At the PBEsol level, SrSnH6 (Fm-3m) shows a formation enthalpy of 0.07 eV/atom.
As measured, Si2 Sr1 (I41/amd) has a formation enthalpy of -120.9 kJ/mol, or -0.4177 eV/atom (298 K, Knudsen effusion mass spectrometry and weight loss). At the r²SCAN level, Si2 Sr1 (Pnma) shows a formation enthalpy of -0.39 eV/atom.
According to optPBE-vdW, Cd1 I2 O2 Pb2 (C2/m) has a formation enthalpy of -1.19 eV/atom.
At the vdW-DF-C09 level, C2 La1 Lu1 (R-3m) (remark: doubtful: it includes the strain energy of another functional's geometry) shows a formation enthalpy of 0.08 eV/atom.
According to r²SCAN, Au2AgInSb (P3m1) has a formation enthalpy of -0.05 eV/atom.
At the MACE-MPA-0 (machine-learned potential) level, As2 Ir2 Zr1 (I4/mmm) (remark: doubtful: it relaxed to a cell whose proportions differ from the given one's by over 8%) shows a formation enthalpy of -0.28 eV/atom.
At the HSE06+D3(BJ) level, Br2 Cl1 Zr1 (Ama2) shows a formation enthalpy of -1.83 eV/atom.
According to r²SCAN, Co1 Ge2 Si2 Zr1 (R3m) has a formation enthalpy of -0.32 eV/atom.
At the PBEsol level, O7 Sr2 Ta2 (C2/m) shows a formation enthalpy of -3.03 eV/atom.
According to PET-MAD-S 1.6 (machine-learned potential), Al4 As2 N1 P1 (P-42m) has a formation enthalpy of -0.67 eV/atom.
At the HSE06+D3(BJ) level, As1 Bi3 S2 Se4 (Cm) shows a formation enthalpy of -0.35 eV/atom.
At the PET-MAD-S 1.6 (machine-learned potential) level, C1 Sn3 (P3m1) shows a formation enthalpy of 0.56 eV/atom.
At the LDA level, PdCu5 (P-62m) shows a formation enthalpy of -0.04 eV/atom.
At the r²SCAN level, I1 Li6 O5 P1 (F-43m) shows a formation enthalpy of -2.32 eV/atom.
At the HSE06+D3(BJ) level, AuNO2F6 (P2/m) shows a formation enthalpy of -0.72 eV/atom.
According to HSE06, In1 Pt2 Sc1 (P4/mmm) has a formation enthalpy of -1.07 eV/atom.
At the SOGGA level, Ba2 Br1 H3 (P-3m1) shows a formation enthalpy of -1.05 eV/atom.
At the PET-MAD-S 1.6 (machine-learned potential) level, Al6 Y2 Zn1 (C2/m) shows a formation enthalpy of -0.42 eV/atom.
At the PET-MAD-S 1.6 (machine-learned potential) level, S1 Se2 Sn4 Te1 (R3m) shows a formation enthalpy of -0.38 eV/atom.
According to r²SCAN, Al1 As1 B1 Sb1 (Pmm2) has a formation enthalpy of 0.09 eV/atom.
At the PBEsol level, As1 Cu1 Pt1 S2 (Cmc2_1) shows a formation enthalpy of -0.45 eV/atom.
At the optB88-vdW level, Ba1 Bi1 Br1 Cd1 (R-3m) shows a formation enthalpy of -1.23 eV/atom.
According to MACE-MPA-0 (machine-learned potential), Cd5 Mg1 Te6 (Pm) has a formation enthalpy of -0.56 eV/atom.
According to optPBE-vdW, AgIn4AlSe8 (P-42m) has a formation enthalpy of -0.56 eV/atom.